Within DFT-PBEsol, Ga₃InP₃Sb in Amm2, orthorhombic is found to have a polycrystalline shear modulus in the Voigt-Reuss-Hill approximation of 39.99 GPa, a Young's modulus (Voigt–Reuss–Hill average) of 100.7 GPa, a ν_VRH of 0.259, an empirically estimated Vickers hardness of 6.039 GPa and a polycrystalline longitudinal sound velocity of 5.067 km/s.
In experiments on BeO (P63mc), the shear modulus is 162 GPa (bromellite, isotropic average), the Young's modulus is 310 GPa (wurtzite, ceramic, 298 K), the C11 is 470 GPa (bromellite), the C12 is 126.5 GPa (bromellite, single crystal), the C13 is 88.5 GPa (at room temperature, on a single crystal) and the C33 is 491.6 GPa (wurtzite, single crystal, 298 K, adiabatic). Within DFT-r2SCAN, α-BeO is found to have a polycrystalline shear modulus in the Voigt-Reuss-Hill approximation of 164.4 GPa, a Young's modulus (Voigt–Reuss–Hill average) of 395.3 GPa, an elastic stiffness c11 of 454.5 GPa, an elastic stiffness c12 of 122.5 GPa, an elastic stiffness c13 of 85.48 GPa and an elastic stiffness c33 of 494.0 GPa.
Within PET-MAD-S 1.6 (machine-learned potential), YCu₃Zn₂ in Cmmm, orthorhombic is found to have a polycrystalline shear modulus in the Voigt-Reuss-Hill approximation of 43.39 GPa, a Young's modulus (Voigt–Reuss–Hill average) of 113.1 GPa, a ν_VRH of 0.303, a polycrystalline longitudinal sound velocity of 4.551 km/s, a vt (polycrystal) of 2.417 km/s and a θD from elastic constants of 324.0 K.
Within SevenNet-0 (machine-learned potential), In3Al2P2Sb3 in R3m is found to have a polycrystalline shear modulus in the Voigt-Reuss-Hill approximation of 16.67 GPa, a Young's modulus (Voigt–Reuss–Hill average) of 44.59 GPa, an elastic stiffness c11 of 69.15 GPa, an elastic stiffness c12 of 34.77 GPa, an elastic stiffness c13 of 32.40 GPa and an elastic stiffness c33 of 74.90 GPa.
Ga₂BAs₂Sb in Imm2, orthorhombic was studied in PET-OMat-S+D3(BJ) (machine-learned potential), where its polycrystalline shear modulus in the Voigt-Reuss-Hill approximation equals 45.22 GPa, its Young's modulus (Voigt–Reuss–Hill average) equals 113.1 GPa, its ν_VRH equals 0.251, its empirically estimated Vickers hardness equals 6.828 GPa, its polycrystalline longitudinal sound velocity equals 4.954 km/s and its vt (polycrystal) equals 2.857 km/s.
Within PET-OMat-S (machine-learned potential), TiTaGe₂ in Pmmm, orthorhombic is found to have a polycrystalline shear modulus in the Voigt-Reuss-Hill approximation of 51.01 GPa, a Young's modulus (Voigt–Reuss–Hill average) of 136.1 GPa, a ν_VRH of 0.334, a polycrystalline longitudinal sound velocity of 4.679 km/s, a vt (polycrystal) of 2.336 km/s and a θD from elastic constants of 305.8 K.
Within PET-OMat-S (machine-learned potential), LiHgN in R3m is found to have a polycrystalline shear modulus in the Voigt-Reuss-Hill approximation of 9.25 GPa, a Young's modulus (Voigt–Reuss–Hill average) of 25.49 GPa, an elastic stiffness c11 of 59.76 GPa, an elastic stiffness c12 of 28.77 GPa, an elastic stiffness c13 of 16.80 GPa and an elastic stiffness c33 of 70.87 GPa.
Ta₃NbN₄O₄ in Cm, monoclinic was studied in DFT-PBEsol, where its polycrystalline shear modulus in the Voigt-Reuss-Hill approximation equals 71.83 GPa, its Young's modulus (Voigt–Reuss–Hill average) equals 195.4 GPa, its frequency of the highest optical mode at Γ in the computed cell equals 940.6 cm⁻¹, its energy of mixing ΔE_mix (reference states: TaNO and NbNO, both in space group C2/m) equals 4.062 meV per atom, its ν_VRH equals 0.360 and its polycrystalline longitudinal sound velocity equals 6.485 km/s.